| compound | symmetry | system | theory | remark | ionization potential [eV] | measured |
|---|---|---|---|---|---|---|
| Ba3CrN3 | P63/m | (0001) surface, 10.8 Å film | WC | - | 1.2 | - |
| BaPdS₂ | - | (110)-oriented film, thickness: approx. 11 Å | TASK | - | 3.1 | - |
| orthorhombic germanium(II) sulfide | - | 2D form, 1-layer-thick film | r2SCAN+rVV10 | - | 5.3 | GeS (orthorhombic (GeS-type, Pnma)): ionisation energy 5.7 eV (photoemission) |
| SrGe₂P₂ | R3̄m | 2D form, 1-layer-thick film | BEEF-vdW | - | 4.8 | - |
| dicesium cerium hexachloride (Cs₂CeCl₆) | Fm3̄m | (111) facet, 6.1 Å thick layer | DFT-PBEsol | - | 7.0 | - |
| copper sulphate (CuSO₄) | P2₁/m | 2D form, 2 layers thick | HSE06+D3(BJ) | not the ground state | 9.1 | - |
| CdSnAsSb(112̄0) | R3m | 8.9 Å thick layer | r2SCAN+SOC | - | 4.9 | - |
| Ga4AlP5 | R3m | (11-20) surface, 3.8 Å film | HSEsol | - | 6.2 | - |
| Sr2SeBr2 | - | sheet | HSE03 | - | 7.2 | - |
| Cs₂SrSn₂Se₄(010) | C2/m | 4.2 Å thick layer | DFT-PBEsol | doubtful: the cells may differ in a second way, such as a distortion that only some of them made, so their differences needn't come from the stated change | 4.3 | - |
| AlNbC₂(112̄0) | R3̄m | 6.2 Å thick layer | DFT-HSE06 | - | 4.5 | - |
| Ag₂TeS₃(010) | Cc | 17.0 Å thick layer | DFT-HSE06 | - | 5.7 | - |
| In₅GaSb₆(100) | C2 | 20.5 Å thick layer | HISS+SOC | - | 4.8 | - |
| Fe2P2O7 | P21/c | (010) surface, 9.8 Å film | DFT-r2SCAN | - | 4.4 | - |
| MgSnZn₂O₄(010) | Cm | 8.4 Å thick layer | DFT-HSE06 | doubtful: the cells may differ in a second way, such as a distortion that only some of them made, so their differences needn't come from the stated change | 4.6 | - |
| CdZn₄S₂Se₃(100) | Imm2 | 3.9 Å thick layer | r2SCAN+D3(BJ)-ATM | - | 6.1 | - |
| MgZn2O3 | Pmn21 | (100) surface, 9.7 Å film | DFT-r2SCAN | - | 5.8 | - |
| palladium phosphide sulfide (PdPS) | Pbcn | 2D form, 2 layers thick | HSE06+D3 | - | 6.4 | - |
| BiSb₃SeTe₅ | - | neutral tellurium vacancy defect (VTe) (site 2 of 5) in a sheet, 20-atom supercell | DFT-r2SCAN | doubtful | 4.5 | - |
| Sn₃As₂S₆(101̄1) | P3̄ | 13.2 Å thick layer | SCAN+rVV10 | - | 4.9 | - |
| BaBF₅(100) | Pmn2₁ | 5.0 Å thick layer | DFT-PBEsol | - | 9.1 | - |
| strontium zincate (SrZnO₂) | Pna2₁ | (010) facet, 10.8 Å thick layer | DFT-HSE06 | - | 4.9 | - |
| RbAgF2 | R-3m | (10-10) surface, 4.7 Å film | DFT-r2SCAN | - | 4.7 | - |
| CsClF₂(010) | C2/m | 12.1 Å thick layer | DFT-r2SCAN | - | 6.4 | - |
| Ba₂SH₂(112̄0) | P3̄m1 | 8.9 Å thick layer | DFT (LDA) | - | 4.0 | - |
| barium metatantalate (BaTa₂O₆) | P3̄1m | (112̄0) facet, 10.7 Å thick layer | BEEF-vdW | - | 7.4 | - |
| CsHg₂GaSe₄ | - | (001)-oriented film, film thickness ~9 Å, plane indexed on the ordered lattice | vdW-DF | - | 5.2 | - |
| TlAsSe₃(100) | P2₁ | 14.3 Å thick layer | DFT-r2SCAN | - | 4.9 | - |
| CdAl₄As₄Se(112̄0) | R3m | 8.1 Å thick layer | DFT-r2SCAN | - | 5.7 | - |
| Ruddlesden-Popper distrontium titanate(001) | I4/mmm | 6.3 Å thick layer | TPSS | - | 4.0 | - |
| HfW2O8 | P-3m1 | sheet, 3 layers | HSE06+D3 | - | 10.2 | - |
| CrPO₅ | P4/n | 2D form, 1-layer-thick film | DFT-HSE06 | - | 9.0 | - |